## ScPb2SbO6 (Fm-3m)
HSE results
theoretical VBM–CBM gap: 4.06 eV

## rhombohedral BaSnTe2 (R-3m)
HSE06@PBE results
theoretical VBM–CBM gap: 1.74 eV

## LaScO3 (P63/mmc), +2% uniaxial strain along [0001]
r2SCAN+rVV10 results
theoretical VBM–CBM gap: 3.67 eV
experiment: unstrained LaScO3 (Pnma): band gap = 6.0 eV (onset of optical conductivity)

## tetragonal bismuth(III) arsenate (I-4)
TPSS results
theoretical VBM–CBM gap: 3.42 eV